First-principles data

| formula | space group | case | theory | remark | VBM depth below vacuum [eV] | experiment |
|---|---|---|---|---|---|---|
| AlN (aluminum nitride) | - | (10-10) slab, 16.2 Å thin film | PBE+D3(BJ) | - | 5.64 | AlN (P63mc): ionisation energy 9.5 eV (air-exposed epitaxial film, unchanged after sputter and anneal, synchrotron ARUPS) |
| InGa2As3 (indium gallium arsenide) | Imm2, No. 44 | (010) slab, 12.5 Å thin film | PBE+D3 | - | 4.78 | - |
| 3R-MoSe2 | R3m | sheet, 4 layers | PBE+D3(BJ) | doubtful | 4.77 | - |
| B2NP (11-20) | R3m, No. 160 | 8.6 Å thin film | LDA | - | 4.98 | - |
| MgTe (magnesium telluride) | - | (110)-oriented film, thickness ≈ 12 Å | PW91 | - | 4.76 | - |
| SrBr2 (strontium bromide) | Pnma, No. 62 | (100) slab, 17.3 Å thin film | HSE06@PBE | - | 7.61 | - |
| Zr4S4TeSe3 | - | two-dimensional crystal | PW91 | - | 5.61 | - |
| ordered GeS0.5Se0.5 | - | neutral V_Se in a sheet, supercell of 32 atoms | PBE | doubtful | 4.70 | - |
| monoclinic Ga2O3 (001) | - | 11.4 Å thin film | PBE | - | 6.78 | - |
| LiBeAs (lithium beryllium arsenide) | P4/nmm, No. 129 | (100) slab, 11.3 Å thin film | PBEsol | - | 4.23 | - |
| HfZrS4 | C2/m | sheet, 2 layers | HSE06@PBE | - | 6.88 | - |
| CuInSSe (010) | Cc, No. 9 | 8.1 Å thin film | PBE | - | 5.05 | - |
| cubic BaCl2 (110) | - | 15.5 Å thin film | PBEsol+D3(BJ) | - | 5.93 | - |
| wurtzite GaAs (10-10) | - | 6.9 Å thin film | rSCAN | - | 5.27 | GaAs (F-43m): ionisation energy 5.56 eV |
| cubic SrF2 (111) | Fm-3m, No. 225 | 6.8 Å thin film | HSE06@PBE | - | 9.46 | SrF2 (Fm-3m): ionisation energy 10.96 eV (printed as work function, counted from valence band top) |
| GeSiN2O | - | (100)-oriented film, around 10 Å in thickness, indices relative to the ordered structure's axes, outermost N exchanged for Sb | PBEsol | - | 4.53 | - |
| BiSbS3 | - | two-dimensional crystal | LDA | - | 6.19 | - |
| ordered Hf0.6Zr0.4S2 | C2/m, No. 12 | two-dimensional crystal, 2 layers thick | rev-vdW-DF2 | - | 6.55 | - |
| Li2GaAlO4 | C2/m | (010) surface, 7.1 Å film | PBE+D3 | - | 5.76 | - |
| β-Sn3N4 (0001) | - | 3.4 Å thin film | PBEsol | - | 6.14 | Sn3N4 (Fd-3m): ionisation energy 5.9 eV (film) |
| rock-salt BaS (001) | - | 16.1 Å thin film | PBE+D3(BJ) | - | 4.19 | BaS (cubic, Fm-3m): ionisation energy 4.9 eV (298 K, photoelectric threshold) |
| ordered Ge0.75Sn0.25 (110) | C2/m, No. 12 | 11.9 Å thick hydrogen-passivated film | PBEsol | - | 4.39 | - |
| ordered Ge0.25Si0.75 (11-20) | R3m, No. 160 | 9.7 Å thick hydrogen-passivated film | PBEsol | - | 4.58 | - |
| InGaPAs | R3m | (11-20) surface, 6.1 Å film | HSE06 | - | 5.45 | - |